According to PBE, Ba₂SbI in P4/mmm, no. 123 (+2.4% biaxial strain parallel to (001)) (remark: without LO-TO splitting) has a highest-frequency Γ mode without LO–TO splitting of 110 cm-1.

According to r2SCAN, Nb2CuAl in Pmmm (+1% biaxial strain in the (001) plane) (remark: without LO-TO splitting) has a highest-frequency Γ mode without LO–TO splitting of 346 cm-1.

According to SevenNet-l3i5 (machine-learned potential), ScLuAl₂O₆ in P2₁/c, no. 14 (remark: without LO-TO splitting) has a highest-frequency Γ mode without LO–TO splitting of 799 cm-1.

According to PBE, tetragonal perovskite PTO (under 16 GPa) (remark: without LO-TO splitting) has a highest-frequency Γ mode without LO–TO splitting of 588 cm-1. Experimentally, PbTiO3 (tetragonal perovskite, P4mm) at ambient pressure has a highest zone-centre phonon of 626.8 cm⁻¹ (ceramic, 300 K, unpolarised Raman).

At the PET-OMat-S (machine-learned potential) level, PbSnS₂ in R-3m, no. 166 (cell parameters taken from PbSnSe₂) (remark: without LO-TO splitting) shows a highest-frequency Γ mode without LO–TO splitting of 197 cm-1.

According to MACE-MPA-0 (machine-learned potential), Ag₇MnAs₄ in P-42m, no. 111 (remark: without LO-TO splitting) has a highest-frequency Γ mode without LO–TO splitting of 222 cm-1.

At the PBE level, MgLi₃ in P6₃/mmc, no. 194 (remark: without LO-TO splitting) shows a highest-frequency Γ mode without LO–TO splitting of 319 cm-1.

At the PBE+D3(BJ) level, Al₃PAs₂ in P3m1, no. 156 (remark: without LO-TO splitting) shows a highest-frequency Γ mode without LO–TO splitting of 435 cm-1.